compound  symmetry  case  theory  remark  highest Γ-point phonon frequency [cm^-1]  measured
GeS₂  Pa3̄, #205  on the lattice of SnS2  optB88-vdW  without LO-TO splitting  445  -
ordered In₀.₅Ga₀.₅Sb  P3m1, #156  -  DFT (PBE)  without LO-TO splitting  195  -
MgSiN₂  R3m, #160  +3% biaxial strain in the (0001) plane  SevenNet-0 (machine-learned potential)  without LO-TO splitting  1038  unstrained MgSiN2 (wurtzite-derived orthorhombic, Pna21): highest zone-centre phonon = 1026 cm⁻¹ (powder, Raman)
magnesium zirconium titanium oxide (Mg₂ZrTiO₆)  R3, #146  -  SevenNet-0 (machine-learned potential)  without LO-TO splitting  661  -